Simulation summary

potassium iodide (KI) (P63/mmc, no. 194) (P = 2 GPa) was studied in PBE+D3(BJ), where its atomic volume equals 38.3 Å3/atom. Experimentally, KI (Fm-3m) at ambient pressure has a volume of 44.09 Å³/atom (diffraction).

Within DFT-r2SCAN, 4H-carborundum is found to have an atomic volume of 10.4 Å3/atom. As measured, SiC (R3m) has a volume of 10.33 Å³/atom (diffraction).

Within DFT (LDA), SiGe (Pmna, no. 53) (ε_biax = -3% in the (001) plane) is found to have an atomic volume of 20.3 Å3/atom.

CdSiAs2 (P3m1) (at 2 GPa) was studied in PET-MAD-S 1.6 (machine-learned potential), where its atomic volume equals 24.1 Å3/atom.

InScTe3 (Cc) was studied in MACE-MPA-0 (machine-learned potential) (remark: doubtful: it relaxed to a cell whose proportions differ from the given one's by over 8%), where its atomic volume equals 37.7 Å3/atom.

Rh2Co4Ni (Imm2, no. 44) was studied in PET-OMat-S (machine-learned potential), where its atomic volume equals 11.9 Å3/atom.

Zr2TiN3 (C2/m, no. 12) was studied in DFT-PBE, where its atomic volume equals 11.3 Å3/atom.

RuNi (R-3m, no. 166) was studied in DFT-PBE, where its atomic volume equals 12.5 Å3/atom.

Within DFT-PBEsol, HfRuN2 (P4/mmm, no. 123) is found to have an atomic volume of 10.5 Å3/atom.

Within SevenNet-0 (machine-learned potential), Pb3HfNb2O9 (Cmmm, no. 65) (ε_biax = -2.4% in the (001) plane) is found to have an atomic volume of 13.6 Å3/atom.

Within DFT-PBEsol, low cristobalite (silicon(IV) oxide) is found to have an atomic volume of 14.8 Å3/atom. Measurements on SiO2 (P41212) find a volume of 14.11 Å³/atom (10 K, diffraction).

GeSi3O8 (Immm, no. 71) (ε_biax = +0.75% in the (001) plane) was studied in RPBE+D3, where its atomic volume equals 8.6 Å3/atom.

GdLuO3 (P3m1, no. 156) was studied in MACE-MPA-0 (machine-learned potential), where its atomic volume equals 13.5 Å3/atom.

Within DFT-PBEsol, Hg4Zn2Se3Te3 (Pm, no. 6) (ε_biax = +3% in the (100) plane) is found to have an atomic volume of 30.2 Å3/atom.

Within DFT (LDA), ε-FeSi (P213) is found to have an atomic volume of 10.5 Å3/atom.

fcc iridium (Fm-3m, no. 225) was studied in DFT-PBE, where its atomic volume equals 14.5 Å3/atom. As measured, it has a volume of 14.15 Å³/atom (diffraction).